Computed values

HSE06 hybrid DFT predicts that Cr incorporated on the Ti sublattice in InNTi2 [P6_3/mmc, hexagonal] (1 in 16) has an electronic DOS in a window of about ±0.4 eV centered on the Fermi energy of 0.394 states/eV per atom, a spin polarisation of the electronic states near the Fermi level of 5.22 %, a net spin magnetisation per cell of 1.708 Bohr magnetons and a maximum site-projected spin moment of 2.879 Bohr magnetons.
r²SCAN+SOC predicts that AlB2-type TiB2 [P6/mmm] has an electronic DOS in a window of about ±0.4 eV centered on the Fermi energy of 0.134 states/eV per atom.
r²SCAN+rVV10 predicts that a neutral vacant Ru site in Mn2NRuZn [P4/mmm, tetragonal] (40-atom cell) has an electronic DOS in a window of about ±0.4 eV centered on the Fermi energy of 0.489 states/eV per atom, a net spin magnetisation per cell of 0.000 Bohr magnetons and a maximum site-projected spin moment of 3.223 Bohr magnetons.
SCAN+rVV10 gives a neutral vacant Ta site (site 2 of 3) in CN2Ta6 [P-3m1, trigonal] (36-atom cell) an electronic DOS in a window of about ±0.4 eV centered on the Fermi energy of 0.389 states/eV per atom.
r2SCAN meta-GGA gives Nb2WMo [F-43m] an electronic DOS in a window of about ±0.4 eV centered on the Fermi energy of 0.649 states/eV per atom.
Experimentally, Cu3Fe4LaO12 (Im-3) has an ordered moment of 4.03 μB (for Fe, 50 K, neutron powder diffraction). OFR2 gives A-site-ordered perovskite Cu3Fe4LaO12 an electronic DOS in a window of about ±0.4 eV centered on the Fermi energy of 0.484 states/eV per atom, a spin polarisation of the electronic states near the Fermi level of -32.63 % and a maximum site-projected spin moment of 2.788 Bohr magnetons.
HSEsol predicts that Cu2MnPt [I4/mmm, tetragonal] has an electronic DOS in a window of about ±0.4 eV centered on the Fermi energy of 0.261 states/eV per atom, a spin polarisation of the electronic states near the Fermi level of -22.97 % and a maximum site-projected spin moment of 4.303 Bohr magnetons.
HSEsol gives Te incorporated on the P sublattice in NiAs-type AlP [P6_3/mmc, hexagonal] (1 in 18) an electronic DOS in a window of about ±0.4 eV centered on the Fermi energy of 0.050 states/eV per atom.
MS-B86bl predicts that Ga incorporated on the C sublattice in B6C [R-3m, rhombohedral] (25% Ga) (remark: doubtful: the average over energy may be far from the value at the Fermi level itself, and can even change the other way) has an electronic DOS in a window of about ±0.4 eV centered on the Fermi energy of 0.130 states/eV per atom.
BEEF-vdW predicts that OSn2Zr6 [P4/mnc, tetragonal] has an electronic DOS in a window of about ±0.4 eV centered on the Fermi energy of 0.720 states/eV per atom.
DFT (PBEsol) predicts that a neutral vacant Ta site in Nb2Si2Ta [P4/mbm, tetragonal] (30-atom cell) has an electronic DOS in a window of about ±0.4 eV centered on the Fermi energy of 0.456 states/eV per atom.
DFT (PBEsol) predicts that a neutral Mg vacancy in Mg2Pt6B [Fm-3m] (36-atom cell) has an electronic DOS in a window of about ±0.4 eV centered on the Fermi energy of 0.564 states/eV per atom.